First-principles data

KNbO3 in Amm2, neutral Nb-on-K antisite, 30-atom cell; r2SCANh (remark: doubtful: the moment doesn't fit the electron count, so bands are partly filled on this k-mesh); calculated widest gap near the Fermi level 2.046 eV; calculated gap between filled and empty levels 0.000 eV; net spin moment of the cell 1.25 μB; largest spin moment on one atom 0.453 μB
NiYLa₂ in P4mm, tetragonal, Fe-on-Ni substitution (FeNi), 1-in-8 replacement; BEEF-vdW; density of states within about 0.4 eV of the Fermi level 1.349 states/eV per atom
Bi₆Ca₄O₁₃ in Amm2, orthorhombic, neutral interstitial Li (Liᵢ), 46 atoms per supercell; DFT-PBEsol; calculated widest gap near the Fermi level 1.681 eV; calculated gap between filled and empty levels 0.000 eV; vs experiment: undoped Bi6Ca4O13 (Amm2): band gap 2.82 eV (powder, diffuse reflectance)
MoWS₂Te₂ in P2₁/m, monoclinic; HSE06+D3(BJ); density of states within about 0.4 eV of the Fermi level 0.205 states/eV per atom
Zr₂S in P6₃/mmc, hexagonal; HSE12; density of states within about 0.4 eV of the Fermi level 0.305 states/eV per atom
Pt₃HfSe₈, two-dimensional (2D) nanosheet; HISS; calculated widest gap near the Fermi level 1.558 eV; calculated gap between filled and empty levels 1.558 eV
TaTe₄ in C2/c, monoclinic, Ni-on-Ta substitution (NiTa), 1-in-6 replacement; DFT-HSE06 (remark: doubtful: it includes the strain energy of another functional's geometry); substitution energy 2.0 eV
Ca₆Ba in R-3, rhombohedral, (10-10) slab, d_slab = 9.5 Å; optB86b-vdW; work function 2.8 eV